First-principles data

GGA-PBEsol gives hexagonal Ca<sub>3</sub>HfCAs<sub>2</sub> (space group P-6m2) (remark: doubtful) a density of states within about 0.2 eV of the Fermi level of 0.382 states/eV per atom.
DFT-LDA predicts that wurtzite Si<sub>0.5</sub>Ge<sub>0.5</sub> (space group P6<sub>3</sub>mc) has a volume of 20.9 Å³ per atom.
r2SCAN meta-GGA predicts that tetragonal InBSb<sub>2</sub> (space group P-4m2) (+2% biaxial strain in the (001) plane) has a volume of 26.6 Å³ per atom.
r2SCAN meta-GGA predicts that trigonal ordered CdSe<sub>0.25</sub>Te<sub>0.75</sub> (space group P3m1) (-1% biaxial strain in the (0001) plane) has a lattice constant a of 4.515 Å, a lattice constant c of 15.05 Å, a density of 5.694 g/cm³, a mean distance to the nearest neighbour of 2.759 Å, a shortest distance from Se to its first shell of neighbours of 2.659 Å and a longest distance from Se to its first shell of neighbours of 2.718 Å.
GGA-PBEsol gives rhombohedral Ag<sub>3</sub>AsSe<sub>3</sub> (space group R3c) (+2.25% biaxial strain in the (0001) plane) a volume of 22.4 Å³ per atom. In the lab, unstrained Ag3AsSe3 (R3c) shows a volume of 23.06 Å³/atom (diffraction).
PET-OMat-S (machine-learned potential) gives orthorhombic Ag<sub>3</sub>Cu<sub>3</sub>Pb<sub>2</sub> (space group Pmm2) an energy of formation of 0.15 eV per atom.
GGA-PBE gives tetragonal GdErV<sub>2</sub>O<sub>8</sub> (space group I-4m2) (+1.2% shear strain between [110] and [001]) (remark: doubtful: the cells may be in different spin or electronic states, so their differences needn't come from the stated change) an energy relative to the unstrained cell of -26.04 meV/atom.
GGA-PBEsol predicts that orthorhombic ordered W<sub>0.25</sub>Mo<sub>0.75</sub>C (space group Imm2) (+4.5% shear strain between [001] and [010]) has a density of states within about 0.2 eV of the Fermi level of 0.200 states/eV per atom, an energy relative to the unstrained cell of 18.32 meV/atom and a shear stress of 12.73 GPa.
GGA-PBEsol predicts that monoclinic SnCO<sub>4</sub> (space group C2/m) has a mean distance from the C site to its 4 nearest neighbours of 1.386 Å.
HSE06 hybrid DFT gives tetragonal SiC<sub>3</sub> (space group P-4m2) (+4.5% biaxial strain in the (001) plane) a calculated smallest direct gap of 2.595 eV.
PBE+U predicts that a sheet of CuF2 has an ionization potential of 9.12 eV.
GGA-PBEsol gives tetragonal Li<sub>4</sub>BaN<sub>2</sub> (space group I4<sub>1</sub>/amd) (+0.5% biaxial strain in the (110) plane) a mean electron mass of 0.29 electron masses.
GGA-PBEsol gives orthorhombic Ge<sub>2</sub>N<sub>2</sub>O (space group Cmc2<sub>1</sub>) a volume of 13.9 Å³ per atom. Experimentally, Ge2N2O (Cmc21) has a volume of 13.68 Å³/atom (diffraction).
PBE+D3(BJ) gives tetragonal ordered FeS<sub>0.75</sub>Te<sub>0.25</sub> (space group P4mm) (+3% biaxial strain in the (001) plane, other dimensions held) (remark: doubtful) a calculated band gap of 0.00 eV.
r2SCAN meta-GGA gives orthorhombic Hf<sub>2</sub>SiGeO<sub>8</sub> (space group Imm2) an energy of formation of -3.01 eV per atom.
GGA-PBE gives orthorhombic ordered MnSe<sub>0.75</sub>Te<sub>0.25</sub> (space group Pmm2) (-1.2% uniaxial strain along [100]) a net moment of 0.00 μB per atom.
GGA-PBE predicts that orthorhombic YSc<sub>2</sub>In<sub>2</sub>N<sub>5</sub> (space group Imm2) (remark: doubtful: it includes the strain energy of another functional's geometry) has an energy of formation of -0.94 eV per atom.
HSE06@PBE gives MgZnO2 (space group P3m1) (+0.5% biaxial strain in the (0001) plane) a calculated band gap of 3.29 eV. In experiments on Mg0.5Zn0.5O (alloy), the band gap is 4.5 eV (film).
r2SCAN meta-GGA predicts that orthorhombic ordered CdS<sub>0.5</sub>Se<sub>0.5</sub> (space group I2<sub>1</sub>2<sub>1</sub>2<sub>1</sub>) has a volume of 27.1 Å³ per atom.
GGA-PBEsol gives cubic CdGa<sub>2</sub>S<sub>4</sub> (space group Fd-3m) a volume of 19.9 Å³ per atom. In the lab, CdGa2S4 (I-4) shows a volume of 22.37 Å³/atom (diffraction).
HSE06@PBE predicts that CsTlAs2F12 (space group P-1) (-2.4% biaxial strain in the (001) plane) has a calculated band gap of 6.06 eV.
GGA-PBEsol gives cubic PrN (space group Fm-3m) (-0.5% biaxial strain in the (001) plane) a lowest optical phonon at the zone centre (negative if imaginary) of 259.4 cm⁻¹.
TPSS gives Ti2HfCN2 (space group P3m1) (+2.4% biaxial strain in the (0001) plane) a density of states within about 0.2 eV of the Fermi level of 0.355 states/eV per atom, an energy relative to the unstrained cell of 18.71 meV/atom and a mean in-plane stress, positive in tension of 12.02 GPa.
r2SCAN+SOC gives trigonal Pb4HgSnTe6 (space group P-3m1) (remark: doubtful: it includes the strain energy of another functional's geometry) an energy of formation of -0.32 eV per atom.
GGA-PBE gives beta1-Ni<sub>3</sub>Si (+3.6% biaxial strain in the (111) plane) (remark: without LO-TO splitting) a top optical phonon of 328 cm⁻¹.
GGA-PBEsol predicts that orthorhombic ordered InAs<sub>0.75</sub>Sb<sub>0.25</sub> (space group Pmm2) has a density of 5.617 g/cm³ and a mean distance to the nearest neighbour of 2.660 Å.
GGA-PBEsol gives an isolated sheet of GeBi<sub>2</sub>S<sub>2</sub>Te<sub>2</sub> (remark: doubtful) an ionization potential of 5.64 eV.
GGA-PBE predicts that tetragonal La<sub>2</sub>AgAl (space group P4/mmm) (at 6 GPa) has a mean Fermi velocity of 3.533 10⁵ m/s.
GGA-PBE gives monoclinic In<sub>6</sub>Se<sub>7</sub> (space group P2<sub>1</sub>/m) (remark: doubtful: the gap is so narrow that the bands may be crossed or inverted) a calculated band gap of 0.06 eV. When it is measured, the band gap is 0.77 eV (20 K, microtransmittance).
DFT-LDA gives monoclinic ordered Zr<sub>0.5</sub>Ti<sub>0.5</sub>I<sub>4</sub> (space group P2) a hole mass (harmonic mean over directions) of 0.475 m_e.
r2SCANh gives rhombohedral ordered Hg<sub>0.5</sub>Zn<sub>0.5</sub>Se (space group R3m) (+2% biaxial strain in the (0001) plane) a calculated smallest direct gap of 0.793 eV.
rev-vdW-DF2 gives cubic CsRbYTlCl<sub>6</sub> (space group F-43m) a hole mass (harmonic mean over directions) of 0.608 m_e.